PBE0 gives bixbyite In2O3 (space group Ia-3) an ε∞ of 4.01. Experiment gives it an electronic permittivity of 4.5.
revPBE gives B2 MgY (space group Pm-3m, no. 221) an a of 3.837 Å. When it is measured, a = 3.796 Å (experiment quoted from Pearson's Handbook).
r2SCAN0 predicts that Li2WO4 (dilithium tungstate) (space group R-3, no. 148) has a ΔEf of -2.38 eV atom⁻¹. Measurements on Li2WO4 (R-3) find a formation enthalpy of -1604 kJ/mol, or -2.375 eV/atom (trigonal).
revPBE gives barite-type barium chromate(VI) an a of 9.207 Å, a b of 5.843 Å and a cell length c of 7.527 Å. Experimentally, it has a = 9.103, b = 5.526, c = 7.337 Å (diffraction, on the paper's own axes).
r2SCAN0 gives AsCV2 (space group P6_3/mmc, no. 194) a Debye temp. of 699 K. As measured, it has a Debye temperature of 444 K (211 MAX phase, calorimetric).
HISS gives tetragonal bismuth(III) oxybromide (at the r2SCAN+rVV10 geometry) a calculated Eg^dir of 3.76 eV. When BiOBr (P4/nmm) is measured, the smallest direct gap is 3.0 eV (293 K, optical absorption).
revTPSS predicts that delafossite palladium cobalt oxide (space group R-3m, no. 166) has a ΔEf of -0.85 eV atom⁻¹.
B3LYP gives AsRb3S11Ta2 (space group Cc, no. 9) a calculated electronic band gap of 3.24 eV. Measurements on it find an optical gap of 2.21 eV (powder, electronic absorption spectroscopy).
DFT (r2SCAN) predicts that LuFe2O4 (space group R-3m) has a longitudinal wave velocity vl of 6.01 km s⁻¹, a vT of 2.98 km s⁻¹ and a Debye temp. of 434 K.
HSE06 with spin-orbit coupling gives body-centered cubic trisilver phosphate (at the r2SCAN geometry) a calculated electronic band gap of 1.76 eV.
r2SCANh predicts that GaMo4S8 (space group F-43m, no. 216) (at the r2SCAN geometry) has a calculated electronic band gap of 0.80 eV.
DFT (PBEsol) gives CaB4O7 (space group P21/c) an a of 7.822 Å, a b of 9.863 Å, a cell length c of 14.399 Å and a crystallographic angle β of 121.19 degrees.
DFT (r2SCAN) gives IrAs3 (iridium triarsenide) (space group Im-3, no. 204) a ΔEf of -0.49 eV atom⁻¹.
HSEsol gives Ba3ClO10P3 (space group Pca2_1, no. 29) a calculated Eg^dir of 7.07 eV.
DD-RSH-CAM with spin-orbit coupling predicts that cassiterite (tin(IV) oxide) (at the r2SCAN geometry) has a calculated electronic band gap of 4.14 eV. Measurements on SnO2 (P42/mnm) find a band gap of 3.6 eV (300 K, optical).
mTASK predicts that CdEr2S4 spinel (at the r2SCAN geometry) (remark: 4f levels left out) has a calculated electronic band gap of 2.55 eV. Experimentally, CdEr2S4 (Fd-3m) has a band gap of 1.8 eV (spinel).
r2SCAN+D4 predicts that K6P5S20Yb3 (space group C2/c, no. 15) has a V/N of 27.9 Å^3/atom.
G₀W₀@HSE06 predicts that orthorhombic GeS (space group Pnma) (on the r2SCAN+rVV10 structure) has a calculated Eg^dir of 1.96 eV. As measured, it has a smallest direct gap of 1.7 eV (single crystal, 20 K, photoreflectance).
rVV10 gives AlB2-type ZrB2 (space group P6/mmm) a bulk modulus K of 235 GPa. When it is measured, the bulk modulus is 215 GPa (AlB2 type).
r2SCANh gives CdSb (cadmium monoantimonide) (space group Pbca, no. 61) a ΔEf of -0.13 eV atom⁻¹. As measured, it has a formation enthalpy of -14.39 kJ/mol.
r2SCANh predicts that chalcopyrite silver aluminum ditelluride has an a of 6.381 Å and a cell length c of 12.038 Å. In experiments on it, a = 6.308, c = 11.854 Å (chalcopyrite).
HSEsol predicts that TmNi2B2C (space group I4/mmm) has a ΔEf of -0.55 eV atom⁻¹.
DFT (r2SCAN) gives EuAuSb (space group P63/mmc) a ΔEf of -0.99 eV atom⁻¹.
DFT (PBEsol) predicts that beta-FeB (space group Pnma) has a bulk modulus K of 318 GPa. Experimentally, FeB (Pnma) has a bulk modulus of 248 GPa (powder, X-ray diffraction in a diamond anvil cell to 24 GPa).